Compound & Symmetry & Case & Functional & Remark & Result & experiment \\
\hline
Ca-Mg-Ag compound Ca3Mg7Ag4 & C2/m & In_Mg (site 2 of 4), 1-in-21 replacement & r²SCAN+SOC & doubtful: it includes the strain energy of another functional's geometry & energy of substitution -0.5 eV & - \\
CaB2GeO6 & R-3 & In_Ge, 1-in-4 replacement & PBEsol & - & total spin magnetic moment of the cell 1 μB; largest on-site spin moment 0.062 μB & - \\
GdH2O2Cl & P21/m & Hf_Gd, 1-in-4 replacement & DD-PBE0 & doubtful & total spin magnetic moment of the cell 20 μB; largest on-site spin moment 6.847 μB & - \\
titanium monosilicide & Cmcm & - & HSE06 & doubtful: it includes the strain energy of another functional's geometry & heat of formation -0.8 eV atom⁻¹ & TiSi (Pnma): formation enthalpy = -39.2 kcal/mol (298 K) \\
In7GaSe7S & Pm & neutral O interstitial, 32-atom cell, from the pure elements & HSE06+D3(BJ) & doubtful: it includes the strain energy of another functional's geometry & E_form -2.2 eV & - \\
LaYGeSe & R3m & Sb_Ge, 1-in-7 replacement & r2SCAN & - & lattice parameter along the a axis 4.288 Å; unit-cell parameter c 21.00 Å; average nearest-neighbor distance at the 6-coordinate dopant site 3.091 Å; relative change in mean atomic volume 1.009 % & - \\
germanium monosulfide & P3m1 & 2D sheet, 2-layer stack & HSEsol & doubtful & ionisation energy 6.8 eV & GeS (orthorhombic layered, Pnma): ionisation energy = 5.74 eV (XPS) \\
Cr-Pt-Au compound Cr3PtAu4 & Cmmm & - & PBEsol & not the ground state; doubtful: it relaxed to a cell whose proportions differ from the given one's by over 8% & energy relative to the composition-weighted average of Cr3Pt5 and Cr3Au5 in their Cmmm forms 65.97 meV atom⁻¹; Hill-averaged Poisson ratio 0.379; polycrystalline longitudinal elastic wave velocity v_l 3.697 km s⁻¹; S-wave velocity of the polycrystalline material 1.634 km s⁻¹; θ_D from elastic constants 218.2 K & - \\
Ta-W-Ru compound Ta3WRu2 & Imma & (001) slab, 6.7 Å thin film & r2SCAN & - & WF 4.8 eV & - \\
CaZrIr2 & P4/mmm & neutral Ca vacancy, 32-atom cell & r2SCAN & - & average DOS within approximately ±0.4 eV of the Fermi level 0.370 states/eV per atom & - \\
Fr2TaOCl5 & I4mm & - & PET-MAD-S 1.6 (machine-learned potential) & without LO-TO splitting & ω_max(Γ) 916 cm^-1 & - \\
Mo-Pt compound MoPt2 & Immm & (100) slab, 9.6 Å thin film & PBEsol & - & average DOS within approximately ±0.2 eV of the Fermi level 0.627 states/eV per atom & - \\
Y-Pt-Pd-Ga compound Y2Pt3PdGa4 & C222 & Zn_Ga (site 2 of 3), 1-in-12 replacement & LDA & doubtful: it includes the strain energy of another functional's geometry & energy of substitution 0.4 eV & - \\
Ti2MoPd & Fm-3m & - & r²SCAN+SOC & - & atomic volume 15 Å3/atom & - \\
Ti-Mo compound TiMo & Pmmn & - & WC & doubtful: it includes the strain energy of another functional's geometry & heat of formation -0.1 eV atom⁻¹ & - \\
Ta5NbC6 & P-3m1 & neutral B interstitial, 48-atom cell & r2SCAN & - & largest atomic shift in the host crystal 0.475 Å & - \\
Sc2SeS & P63/mmc & - & r2SCAN & - & average DOS within approximately ±0.4 eV of the Fermi level 0.395 states/eV per atom & - \\
Mg-Y-Au-Cu compound Mg3Y3AuCu2 & P-62m & - & PET-OMAD-S (machine-learned potential) & - & elastic tensor component C44 31.28 GPa; Hill-averaged Poisson ratio 0.350; polycrystalline longitudinal elastic wave velocity v_l 3.968 km s⁻¹; S-wave velocity of the polycrystalline material 1.906 km s⁻¹; θ_D from elastic constants 230.5 K & - \\
cesium platinum hydride (Cs3PtH5) & P4/mbm & Li_Pt, 1-in-4 replacement & r2SCAN & - & energy of substitution 3.5 eV & - \\
Pt-Cu-Ga compound PtCu4Ga & P-3m1 & (11-20) slab, 4.1 Å thin film & SG4 & doubtful: the k-mesh, or the interpolation on it, may be too coarse & average DOS within approximately ±0.2 eV of the Fermi level 0.527 states/eV per atom & - \\
iridium aluminum oxide (IrAl2O6) & P42/mnm & neutral Al_Ir, supercell of 36 atoms & r2SCAN & - & average outward displacement of the defect's nearest neighbors -0.011 Å; largest atomic shift in the host crystal 0.120 Å & - \\
Cd2STe & R3m & (11-20) slab, 6.5 Å thin film & HSE06 & - & calculated band gap E_g 2.4 eV & - \\
cadmium mercury telluride (Cd6HgTe7) & R3m & neutral V_Cd (site 5 of 6), supercell size: 42 atoms, reference: pure elements & r²SCAN+D4 & doubtful: it includes the strain energy of another functional's geometry & E_form 3.0 eV & - \\
Pb4SnS5 & C2/m & (010) surface, 6.2 Å film & r2SCAN & - & WF 3.8 eV & - \\